Calculated properties

We ran r2SCAN+rVV10 on hexagonal Lu2OsIr3 (space group P63/mmc) and found that its Wulff shape elongation is 1, its equilibrium crystal shape (ECS) flatness is 1.022, its fractional area of the dominant set of symmetry-equivalent faces on the Wulff polyhedron is 40 %, its mean surface energy of the equilibrium morphology is 2.63 J/m2, its E_form (5 nm NP) is -0.426 eV/atom and its sphericity (Wulff construction) is 0.98.
We ran DFT (r2SCAN) on the (123) surface of Zn2GaPN4 (space group I-4) (remark: may be polar) and found that its surface energy is 2.51 J/m2.
We ran HSE06+D3 on cubic ordered Cd0.25Zn0.75Te (space group P-43m) and found that its calculated minimum direct band gap is 2.15 eV, its calculated band gap including spin-orbit coupling is 1.84 eV, its crystallographic density D_x is 5.87 g/cm3 and its E_hull (compound itself excluded from the hull) is 10 meV per atom.
When triclinic Hg7Cd8AuTe8S8 (space group P1) is calculated with r2SCAN+rVV10, the formation energy is -0.37 eV/atom.
We ran RPA on RPBE's orbitals, for r2SCAN+rVV10's lowest face on BaSrTi2O6 (space group P4/mmm) and found that its surface formation energy calculated within the random-phase approximation (RPA) is 1.25 J/m2.
We ran r2SCAN, against HSE06's band edges on Si_P in ε-vanadyl phosphate (space group Cc) and found that its energy separation between the deepest defect level and the nearest band edge is 0.84 eV and its acceptor transition level of the dopant relative to the valence-band maximum is 0.84 eV.
We ran r2SCAN+rVV10 on Ba3MgO (space group Pm-3m) and found that its elastic shear modulus is 14 GPa and its E-modulus is 36 GPa.
When trigonal CaZrTeO6 (space group P312) is calculated with r2SCAN+rVV10, the cell volume per atom is 13.5 Å³ per atom.
When monoclinic Ca3HfV12O32 (space group C2/m) is calculated with r2SCAN+U, the bulk modulus B_0 is 80 GPa.
When orthorhombic calcium azide (Ca(N3)2) (space group Fddd) is calculated with DFT (r2SCAN), the net magnetic moment μ is 0.00 Bohr magnetons per atom.
When hexagonal ZrTi2 (21-31) (space group P6/mmm) is calculated with DFT (LDA), the E_vac − E_F is 3.71 eV.
We ran hybrid DFT (HSE06) on olivine LiMgAsO4 and found that its cell volume per atom is 10.8 Å³ per atom.
When monoclinic AcN2 (space group C2/c) is calculated with DFT (r2SCAN), the cell volume per atom is 16.1 Å³ per atom.
When triclinic Mg7In8MoF40 (space group P-1) is calculated with r2SCAN0, the crystallographic density D_x is 4.38 g/cm3 and the E_hull (compound itself excluded from the hull) is 68 meV per atom.
When Cr5B3 (space group I4/mcm) is calculated with DFT (r2SCAN), the bulk modulus B_0 is 311 GPa.
When monoclinic HgZn2Se3 (0 1 0) (space group Cc) is calculated with r2SCAN+rVV10, the ionization energy is 5.82 eV.
We ran r2SCAN+rVV10 on monoclinic Ag2PdPt3S8 (space group P2/m) and found that its net magnetic moment μ is 0.00 Bohr magnetons per atom.
We ran band alignment in G0W0 (on r2SCAN's bands) on the (0001) surface of BiAsSe3 (space group R3m) and found that its ionization energy (G0W0) is 5.91 eV, its electron affinity from one-shot GW is 5.38 eV, its CBM energy above the H⁺/H₂ redox level at pH 7 (G₀W₀) is -1.36 eV, its OER overpotential χ(O₂) supplied by the G₀W₀ valence band edge at pH 7 is 0.65 eV and its limiting driving force for water splitting at pH 7 on the most stable surface (G0W0) is -1.36 eV.
In experiments on LaIrSi3 (I4mm), the volume is 18.04 Å³/atom (diffraction). When tetragonal LaIrSi3 (space group I4mm) is calculated with DFT (r2SCAN), the cell volume per atom is 18.1 Å³ per atom.
We ran DFT (r2SCAN) on orthorhombic HfW23N48 (space group C222) and found that its formation energy is -0.29 eV/atom.
We ran DFT (r2SCAN) on tetragonal ZrPt2In7 (1 0 2) (space group I4/mmm) and found that its surface energy is 0.91 J/m2.
We ran DFT (LDA) on a neutral Pt vacancy in RuPt7 (space group Fm-3m) and found that its M_tot(with vacancy) − M_tot(pristine) is 0.00 μ_B.
When Mg on Sc's site in Sc3RhO6 (space group R-3) is calculated with r2SCAN, against HSE06's band edges, the acceptor energy level E_A measured from the top of the valence band is 0.80 eV and the energy separation between the deepest defect level and the nearest band edge is 0.80 eV.
When tetragonal Ga2SnTe (space group I-42d) is calculated with r2SCANh, the formation energy is -0.21 eV/atom.